Simulation summary

Within r2SCAN, a neutral F interstitial defect in monoclinic ordered Sn<sub>0.125</sub>Si<sub>0.875</sub> (P2<sub>1</sub>/m) (32-site supercell) is found to have a DOS within ~0.4 eV of E<sub>F</sub> of 0.063 states/eV per atom. A neutral Ti vacancy in Ti2TaSn (P42/mmc) (32-atom cell) was studied in r2SCAN, where its average outward breathing displacement of the defect's nearest neighbours equals 0.009 Å and its maximum host-atom displacement equals 0.201 Å. A (0001)-oriented slab of Ti<sub>6</sub>Al<sub>2</sub>O (film thickness ~9 Å, plane indexed on the ordered lattice) was studied in PBEsol, where its E<sub>vac</sub> − E<sub>F</sub> equals 4.53 eV. Within PBEsol, orthorhombic Zr<sub>4</sub>AlN<sub>2</sub> (Cmcm) is found to have a formation energy from the elements of -1.28 eV atom⁻¹. Within HSE06, the (100) surface of Mg3Ru (I4/mmm) (10.2 Å film) (remark: doubtful: it includes the strain energy of another functional's geometry) is found to have a surface formation energy of 1.07 J m-2. Within vdW-DF, a (10-11)-oriented rhombohedral Ir<sub>4</sub>Ni surface (R-3m) (t<sub>film</sub> = 4.6 Å) is found to have a DOS within ~0.2 eV of E<sub>F</sub> of 1.768 states/eV per atom. Nb4Co3RuAl2 (C2) was studied in PBEsol (remark: doubtful: the cell and its end members may not have kept one structure), where its mixing enthalpy with respect to Immm Nb<sub>2</sub>Co<sub>2</sub>Al and Immm Nb<sub>2</sub>Ru<sub>2</sub>Al equals 0.771 meV atom⁻¹. A neutral Mn-on-Pd antisite defect in monoclinic MnPdO<sub>4</sub> (P2<sub>1</sub>/c) (36-site supercell) was studied in LC-ωPBE, where its total spin moment per cell equals 3 Bohr magnetons and its highest spin magnetic moment among all atomic sites equals 2.868 Bohr magnetons. a (001)-oriented cubic Sr<sub>8</sub>N<sub>4</sub>O surface (F-43m) (t<sub>film</sub> = 10.8 Å) was studied in LDA, where its E<sub>vac</sub> − E<sub>F</sub> equals 2.75 eV. Within PBEsol, a (010)-oriented monoclinic SrAgBiSe<sub>3</sub> surface (P2<sub>1</sub>/m) (t<sub>film</sub> = 4.2 Å) is found to have a surface formation energy of 0.45 J m-2. Within PET-OMat-S (machine-learned potential), scheelite-type strontium molybdate(VI) (I4<sub>1</sub>/a) is found to have a bulk elastic modulus of 63 GPa. In the lab, it shows a bulk modulus of 71 GPa (scheelite, powder, 300 K, high-pressure x-ray diffraction). A vanadium-on-Hf substitution in trigonal Hf<sub>2</sub>Zr<sub>3</sub>CrN<sub>6</sub> (P-3m1) (on 1 of 6 sublattice sites) was studied in r2SCAN+rVV10 (remark: doubtful: it includes the strain energy of another functional's geometry), where its substitution energy E<sub>sub</sub> equals 1.21 eV. Within MS2, cubic Pd<sub>3</sub>Cd (Pm-3m) is found to have a calculated band-gap energy of 0.00 eV. a (010)-oriented orthorhombic RbC surface (Pnma) (t<sub>film</sub> = 11.7 Å) was studied in HSE06, where its calculated direct band gap equals 3.131 eV. Within r2SCAN, a (100)-oriented orthorhombic LaCo<sub>2</sub>Ga<sub>5</sub> surface (Immm) (t<sub>film</sub> = 9.9 Å) is found to have a nearest-neighbor distance averaged over all atoms of 2.436 Å, a geometric slab thickness excluding atomic radii of 8.327 Å and a shortest nearest-neighbor distance of 2.262 Å. trigonal Ga<sub>6</sub>TeSe<sub>2</sub>S<sub>3</sub> (P3m1) was studied in PET-OMat-S+D3(BJ) (machine-learned potential), where its formation energy from the elements equals -0.56 eV atom⁻¹. Within rev-vdW-DF2, Li substituting for Ga (site 2 of 3) in Ga7Te10 (R32) (1 in 14) (remark: doubtful: it includes the strain energy of another functional's geometry) is found to have a substitution energy E<sub>sub</sub> of -0.72 eV. cubic HfVF<sub>6</sub> (Fm-3m) was studied in r2SCAN+D3(BJ)-ATM, where its highest spin magnetic moment among all atomic sites equals 2.411 Bohr magnetons. Within r2SCAN, a (11-20)-oriented trigonal CdZn<sub>2</sub>Se<sub>3</sub> surface (P3m1) (t<sub>film</sub> = 8.2 Å) is found to have an EA of 3.87 eV. Within PBEsol, a (110) film of Zr2NbAg (about 7 Å thick, with Li for the outermost Ag) is found to have an E<sub>vac</sub> − E<sub>F</sub> of 4.12 eV. a (100)-oriented tetragonal LiSrBi surface (P4/nmm) (t<sub>film</sub> = 9.6 Å) was studied in PBEsol+D3(BJ), where its calculated band-gap energy equals 0.29 eV. Within HSE12s, triclinic CaScMg<sub>4</sub>Cu<sub>4</sub> (P-1) (remark: doubtful: the cell and its end members may not have kept one structure) is found to have a mixing enthalpy with respect to C2/m CaMg<sub>2</sub>Cu<sub>2</sub> and C2/m ScMg<sub>2</sub>Cu<sub>2</sub> of 32.35 meV atom⁻¹. A neutral Ca-site vacancy in tetragonal Ca<sub>2</sub>Zn<sub>2</sub>In (P4/mbm) (30-atom simulation cell, with respect to the elemental phases) was studied in HSE06 (remark: doubtful: it includes the strain energy of another functional's geometry), where its formation energy equals 1.73 eV. Within PBEsol+DMFT, tetragonal Ti<sub>2</sub>TaGe<sub>2</sub> (P4/mbm) is found to have a largest long-lived d-shell local moment in the paramagnetic state of 0.096 Bohr magnetons, a maximum instantaneous local moment of a d shell of 1.618 Bohr magnetons and a quasiparticle mass enhancement of 1.095. Within GFN1-xTB (tight binding), a neutral Sn-on-Si antisite (site 2 of 2) in SnGe9Si2 (Cm) (36-atom cell) is found to have a calculated highest occupied to lowest unoccupied eigenvalue gap of 0.066 eV. The (101) surface of Zr5Ru4Cu (P4/mmm) (12.6 Å film) was studied in PBEsol, where its E<sub>vac</sub> − E<sub>F</sub> equals 3.83 eV. Within PBEsol, Ga substituting for Mn in KMnF3 (I4/mcm) (1 in 8) is found to have a total spin moment per cell of 4 Bohr magnetons and a highest spin magnetic moment among all atomic sites of 4.269 Bohr magnetons. A P-on-O substitution (site 2 of 4) in orthorhombic Ba<sub>4</sub>Ti<sub>3</sub>O<sub>10</sub> (Fmm2) (on 1 of 20 sublattice sites) was studied in DD-RSH-CAM, where its total spin moment per cell equals 1 Bohr magnetons and its highest spin magnetic moment among all atomic sites equals 0.804 Bohr magnetons. a (110)-oriented orthorhombic Ag<sub>4</sub>Cu surface (Pmmm) (t<sub>film</sub> = 6.8 Å) was studied in PBEsol (remark: doubtful), where its DOS within ~0.2 eV of E<sub>F</sub> equals 0.346 states/eV per atom. Within PBEsol, a (010)-oriented orthorhombic CaNbBi<sub>2</sub>O<sub>8</sub> surface (Cmmm) (t<sub>film</sub> = 7.1 Å) is found to have an E<sub>vac</sub> − E<sub>F</sub> of 6.18 eV. Within LDA, a Hf-on-Ti substitution in cubic Ti<sub>2</sub>MoCo (Fm-3m) (on 1 of 16 sublattice sites) is found to have a DOS within ~0.4 eV of E<sub>F</sub> of 0.948 states/eV per atom. Within PBEsol, Cs2TiF4Cl2 (C2/m) (remark: without LO-TO splitting) is found to have an ω<sub>max</sub>(Γ) of 585 1/cm.